C substituting for N (site 2 of 2) in beta-Si3N4 in P63/m (12.5% C) was studied in RPBE, where its total spin magnetic moment of the cell equals 1 Bohr magnetons and its maximum local spin moment equals 0.372 Bohr magnetons.
A sheet of TiPtSe2Te2 was studied in DFT (r2SCAN) (remark: doubtful), where its conduction band minimum below the vacuum level equals 4.58 eV.
Within PBE+D3(BJ), an atomically thin sheet of AsClMgZn in P3m1 (1-layer) is found to have a calculated energy gap of 0.00 eV.
Within DFT-PBEsol, ordered Sb2Se1.5Te1.5 in C2/m is found to have an atomic volume of 29.3 Å³ per atom.
Experimentally, bulk HfO2 (monoclinic, P21/c) has a smallest direct gap of 5.61 eV (powder, 300 K, diffuse reflectance). Within DFT-PBE, ferroelectric orthorhombic HfO2(100) (film thickness 5.2 Å) is found to have a calculated smallest direct gap of 4.209 eV.
Within SevenNet-0 (machine-learned potential), a neutral W vacancy in HfZrW4 in F-43m (24-atom cell, from the pure elements) is found to have a formation energy of 2.80 eV.
Within DFT (LDA), an atomically thin sheet of hafnium tin sulfide (HfSnS4) in C2/m (2-layer) is found to have a conduction band minimum below the vacuum level of 6.61 eV.
Within PBE+D3(BJ), an atomically thin sheet of ordered SnS1.5Se0.5 in Cm (4-layer) (remark: doubtful: the cell may not be fully relaxed) is found to have a hole effective mass m_h* harmonically averaged over directions of 0.474 m0.
the Co-Pd compound Co6Pd in C2/m was studied in DFT-PBEsol, where its a equals 7.925 Å, its b equals 3.539 Å, its c-axis lattice parameter equals 5.602 Å, its crystallographic density D_x equals 9.818 g/cm³, its average nearest-neighbor distance ⟨d_NN⟩ equals 2.420 Å and its lattice angle β of the conventional cell equals 97.97 degrees.
A neutral Se-site vacancy (VSe) (site 1 of 3) in ordered CdSe0.5Te0.5 in P3m1 (simulation box of 36 atoms) was studied in DFT-PBE, where its calculated largest gap near E_F equals 0.633 eV and its calculated HOMO-LUMO gap equals 0.633 eV.
Within PET-OMat-S (machine-learned potential), CuFeOSe(11-20) in P3m1 (film thickness 3.5 Å) (remark: not the ground state) is found to have a surface energy of 0.38 J/m2.
A Ta-on-Nb substitution (TaNb) in WC-type NNb in P-6m2 (doped with 12.5% tantalum) was studied in r2SCAN+rVV10, where its density of electronic states g(E) within roughly 0.4 eV on either side of the Fermi level equals 0.093 states/eV per atom.
Within DFT-PBE, B5N2P3(010) in Imm2 (film thickness 7.4 Å) is found to have a surface energy of 1.66 J/m2.
An atomically thin sheet of GeSSe3Sn in Cm (2-layer) was studied in PET-OMAD-S+D3(BJ) (machine-learned potential), where its cleavage energy equals 0.63 J/m2.
P substituting for Se in RbCa2AsSe in I-4m2 (1 in 5) was studied in DFT-PBE, where its total spin magnetic moment of the cell equals 1 Bohr magnetons and its maximum local spin moment equals 0.384 Bohr magnetons.
Within PBE0@PBE, BaSSe in Cc is found to have a calculated largest gap near E_F of 2.722 eV and a calculated HOMO-LUMO gap of 2.722 eV.
AgP2Se6V in C2 was studied in DFT-PBE, where its density of electronic states g(E) within roughly 0.2 eV on either side of the Fermi level equals 0.474 states/eV per atom, its spin polarization ratio near the Fermi energy equals 99.74 % and its maximum local spin moment equals 2.146 Bohr magnetons.
Within DFT (LDA), Al substituting for Co in delafossite PdCoO2 in R-3m (1 in 7) is found to have a density of electronic states g(E) within roughly 0.4 eV on either side of the Fermi level of 0.376 states/eV per atom.
The (001) facet of hafnium niobium nitride (HfNbN2) in Pmmn (film thickness 10.5 Å) was studied in optB88-vdW (remark: doubtful: it includes the strain energy of another functional's geometry), where its surface energy equals 2.48 J/m2.
As measured, CdZn3Se4 (alloy, F-43m) has a band gap of 2.46 eV (film, 15 K, photoluminescence). Within rev-vdW-DF2, CdZn3Se4 in Pmm2 (under +1.2% of biaxial strain in the (100) plane ({110} on the underlying cubic axes)) is found to have a calculated largest gap near E_F of 0.620 eV and a calculated HOMO-LUMO gap of 0.620 eV.
As2Ga2InP(100) in Imm2 (film thickness 8.1 Å) was studied in HSE06@PBE, where its conduction band minimum below the vacuum level equals 3.68 eV.
Within GFN1-xTB (tight binding), C6Ge2Si3Sn in P-62m (remark: doubtful) is found to have a hole effective mass m_h* harmonically averaged over directions of 0.870 m0.
Within DFT-PBE, a neutral Ga-site vacancy (VGa) in chalcopyrite AgGaS2 (32-atom supercell, elemental reference states) is found to have a formation energy of 4.26 eV.
ordered Hf0.5Ti0.5N(100) in P4/nmm (film thickness 7.8 Å) was studied in DFT-PBE, where its density of electronic states g(E) within roughly 0.2 eV on either side of the Fermi level equals 0.547 states/eV per atom.
ordered MoS1.5Se0.5 in Pm was studied in DFT (r2SCAN), where its electron effective mass equals 0.70 m0.
cobalt nickel arsenide (CoNiAs2) in P-3m1 was studied in MACE-MPA-0 (machine-learned potential), where its atomic volume equals 14.2 Å³ per atom.
The (001) surface of lautite (CuAsS) in Pnma (5.5 Å film) was studied in DFT-PBE, where its electron work function equals 4.69 eV.
Within DFT-PBE, neutral Fe on the Si site (FeSi) (site 1 of 2) in manganese iron cobalt silicide (MnFe2Co6Si3) in I4/mmm (simulation box of 24 atoms) is found to have a total spin magnetic moment of the cell of 35.99 Bohr magnetons and a maximum local spin moment of 3.045 Bohr magnetons.
Within SCAN, the (001) facet of Ta-Mo compound Ta2Mo in Fmmm (film thickness 20.4 Å) is found to have a calculated energy gap of 0.00 eV.
An atomically thin sheet of I2NbSSe was studied in DFT-PBEsol, where its a equals 7.048 Å, its b equals 11.77 Å, its average nearest-neighbor distance ⟨d_NN⟩ equals 2.531 Å, its out-of-plane distance between the outermost atoms equals 4.355 Å and its Nb–neighbour distance averaged over the 9 closest atoms equals 2.753 Å.
Within DFT (r2SCAN), the (110) surface of PtPdNi2 in Pmmm (8.7 Å film) (remark: doubtful: it includes the strain energy of another functional's geometry) is found to have a surface energy of 1.67 J/m2.
In experiments on LaSn3 (Pm-3m), the bulk modulus is 51.5 GPa (295 K, from elastic constants of the neutron phonon dispersion). Within PET-OMat-S (machine-learned potential), L12 LaSn3 in Pm-3m is found to have an incompressibility of 53 GPa.